Calculated properties

C18H12N2S2 (space group C2) | r2SCAN+D3(BJ) | length of lattice vector a 16.21 Å | unit cell dimension b 6.868 Å | cell parameter along the c axis 6.941 Å | calculated density 1.462 g/cc | mean nearest-neighbour (NN) spacing 1.185 Å | angle between the a and c axes of the conventional cell 109.7 degrees
RuO4 (space group C2/c), -3% biaxial strain in the (100) plane | r2SCAN+D3(BJ) | strain energy Es 4.276 meV/atom | average in-plane normal stress (+ tensile, − compressive) -1.352 GPa
A15 V3Au | CHGNet 0.3.0 (machine-learned potential) | cell volume per atom 14.5 Å^3/atom [experimental value: V3Au (Pm-3m): volume 15.57 Å³/atom (diffraction)]
Nb3TaCo4 (space group P4/mmm) | DFT-PBEsol | lowest ω_opt(Γ) (< 0 if imaginary) 69.61 cm⁻¹